{"formula": "Mg2CaI6", "sg": "C2/m", "xc": "rVV10", "volume per atom [A^3/atom]": 36.7}
{"formula": "CuBTeSe", "sg": "Cc, monoclinic", "xc": "PBEsol", "volume per atom [A^3/atom]": 18.8}
{"formula": "WGe₂", "sg": "P6₂22, hexagonal", "xc": "SG4", "volume per atom [A^3/atom]": 14.9}
{"formula": "TiF", "sg": "R3̄m, rhombohedral", "case": "under 1.5 GPa", "xc": "r²SCAN+D3(BJ)-ATM", "volume per atom [A^3/atom]": 12.7}
{"formula": "Sn₃Cd₂O₈", "sg": "C2/m, monoclinic", "case": "under 1.5 GPa", "xc": "r2SCAN", "volume per atom [A^3/atom]": 13.4}
{"formula": "Sr₂RaSe₃", "sg": "P3̄m1, trigonal", "xc": "HSE06", "volume per atom [A^3/atom]": 33.7}
{"formula": "K₃SbS₃", "sg": "R3m, rhombohedral", "xc": "SevenNet-0 (machine-learned potential)", "volume per atom [A^3/atom]": 32.4}
{"formula": "CoNbSi", "sg": "F4̄3m, cubic", "case": "+3% uniaxial deformation along [111]", "xc": "BEEF-vdW", "volume per atom [A^3/atom]": 15.1}
{"formula": "SnGeSi₆", "sg": "P4̄2m, tetragonal", "xc": "rSCAN", "volume per atom [A^3/atom]": 22.1}
{"formula": "BiScAs₂O₈", "sg": "Pnc2, orthorhombic", "xc": "LDA", "volume per atom [A^3/atom]": 11.5}
{"formula": "LaFClI", "sg": "R3m, rhombohedral", "case": "(0001) in-plane biaxial strain of -0.75%", "xc": "r²SCAN+D3(BJ)", "volume per atom [A^3/atom]": 27.5}
{"formula": "SeAt", "sg": "P1̄, triclinic", "xc": "LDA", "remark": "doubtful: it relaxed to a cell whose proportions differ from the given one's by over 8%", "volume per atom [A^3/atom]": 39.5}
{"formula": "Al₂AgLiSe₃Te", "sg": "P1, triclinic", "xc": "PBEsol", "volume per atom [A^3/atom]": 24.8}
{"formula": "ZnCd₅SSe₅", "sg": "R3, rhombohedral", "case": "(0001) in-plane biaxial strain of -1%", "xc": "Stillinger-Weber (force field)", "volume per atom [A^3/atom]": 26.0}
{"formula": "Al₃Mo₂", "sg": "C2/m, monoclinic", "xc": "optB86b-vdW", "volume per atom [A^3/atom]": 15.1}
{"formula": "GaIn₃P₂Sb₂", "sg": "R3m, rhombohedral", "case": "(0001) in-plane biaxial strain of +1.2%", "xc": "SG4", "volume per atom [A^3/atom]": 28.7}
{"formula": "SrBaS₂O₈", "sg": "R3̄, rhombohedral", "xc": "vdW-DF-cx", "volume per atom [A^3/atom]": 14.2}
{"formula": "MgBaSe₂", "sg": "Cm, monoclinic", "xc": "r2SCAN", "volume per atom [A^3/atom]": 27.6}
{"formula": "BiZr₂Sb", "sg": "R3m, rhombohedral", "case": "-0.75% uniaxial deformation along [0001]", "xc": "PBEsol", "volume per atom [A^3/atom]": 24.9}
{"formula": "body-centered cubic Li", "xc": "rev-vdW-DF2", "volume per atom [A^3/atom]": 20.1, "measured": "volume = 21.61 Å³/atom (293 K, diffraction)"}
{"formula": "TaZrAs₂", "sg": "P6̄m2, hexagonal", "xc": "r2SCAN", "volume per atom [A^3/atom]": 19.2}
{"formula": "ZnMgTe₂", "sg": "P4̄m2, tetragonal", "case": "(001) in-plane biaxial strain of -2.25%", "xc": "r2SCAN", "volume per atom [A^3/atom]": 30.5}
{"formula": "Mo₃CrZrTi", "sg": "R3m, rhombohedral", "xc": "PBEsol", "volume per atom [A^3/atom]": 16.3}
{"formula": "CuLa₂O₂", "sg": "I4/mmm, tetragonal", "xc": "PBEsol", "volume per atom [A^3/atom]": 20.5}